Simulation summary

| Formula | Space group | experimental value | Functional | Remark | Calculated band gap [eV] |
|---|---|---|---|---|---|
| chalcopyrite TlCuS2 | I-42d | - | r2SCAN meta-GGA | - | 0.00 |
| white P | P1̄, #2 | band gap 1.9 eV (fibrous red phosphorus) | HSE06 hybrid DFT | - | 3.77 |
| orthorhombic LiBa₃Zr₅Ta₃O₂₁ | Cmc2₁, #36 | - | HSE06 hybrid DFT | - | 4.72 |
| orthorhombic EuGd₃S₄ | Pmmm, #47 | - | HSE06 hybrid DFT | - | 0.00 |
| cubic NaLiMgGe | F4̄3m, #216 | - | r2SCAN+rVV10 | - | 0.26 |
| cubic Pb₃CdSe₄ | Pm3̄m, #221 | - | HSE06 hybrid DFT | - | 0.00 |
| Ca2AlO3Br | P4/nmm | - | HSE06 hybrid DFT | - | 5.69 |
| CdPo | F-43m | - | r2SCAN+rVV10 | without spin-orbit coupling | 0.00 |
| Tl8S3Cl2 | C2/m | - | r2SCAN+rVV10 | - | 0.85 |
| inverse perovskite K₃AuO | - | - | DD-r2SCANH with spin-orbit coupling | - | 2.13 |
| Sc4Ir7Si6 | Im-3m | - | r2SCAN meta-GGA | - | 0.00 |
| monoclinic Y₂ZrO₅ | P2₁/c, #14 | - | DD-r2SCANH with spin-orbit coupling | - | 6.54 |
| GaAl2N3 | Cmc21 | GaAl2N3 (alloy, P63mc): band gap 4.87 eV (film, optical transmittance and reflectance) | HSE06 hybrid DFT | - | 4.78 |
| tetragonal CuCd₂GaTe₄ | I4̄2m, #121 | - | HSE06+D3 | - | 1.51 |
| rhombohedral ScIn₃O₆ | R3, #146 | - | HSE06 hybrid DFT | - | 3.75 |
| monoclinic SrGa₂As₂ | P2/m, #10 | - | HSE06 with spin-orbit coupling | - | 0.86 |
| YInS3 | P212121 | - | r2SCAN meta-GGA | - | 2.20 |
| AgZnInSe3 | Cm | - | HSE06 hybrid DFT | - | 0.91 |
| rhombohedral KBO₂ | R3̄c, #167 | - | r2SCAN+rVV10 | - | 4.84 |
| orthorhombic Ca₃MgTe₄ | Cmmm, #65 | - | HSE06 hybrid DFT | - | 2.23 |
| orthorhombic Cu₂SiSeS₂ | Imm2, #44 | - | r2SCAN+rVV10 | - | 0.51 |
| orthorhombic HfTiSb | Pnma, #62 | - | r2SCAN meta-GGA | - | 0.00 |
| cubic LiTl(CN)₄ | P4̄3m, #215 | - | HSE06 hybrid DFT | - | 6.07 |
| BaSi7P10 | P1 | - | HSE06 hybrid DFT | - | 1.33 |
| orthorhombic Cu₂ZnGeSe₂S₂ | Pmn2₁, #31 | Cu2ZnGeSe2S2 (alloy, I-4): band gap 1.69 eV (film, external quantum efficiency edge) | r2SCAN+rVV10 | - | 0.62 |
| monoclinic MgMn₆O₁₂ | Cc, #9 | - | HSE06 hybrid DFT | - | 2.81 |
| tetragonal Sr₈Bi₅I | I4̄, #82 | - | HSE06 hybrid DFT | - | 1.15 |
| spinel ZnAl₂S₄ | - | band gap 3.5 eV (single crystal, 300 K, optical absorption edge) | DD-r2SCANH with spin-orbit coupling | - | 3.91 |
| CuHg2InS4 | I-42m | - | r2SCAN meta-GGA | - | 0.00 |
| monoclinic CoTi₂Se₄ | C2/m, #12 | - | r2SCAN meta-GGA | - | 0.00 |
| tetragonal SrTiN₂ | P4/nmm, #129 | band gap 1.63 eV (polycrystal, optical absorption edge) | DD-r2SCANH with spin-orbit coupling | - | 2.09 |
| orthorhombic Th₂Hg₃Sn₃ | Pmmm, #47 | - | r2SCAN meta-GGA | - | 0.00 |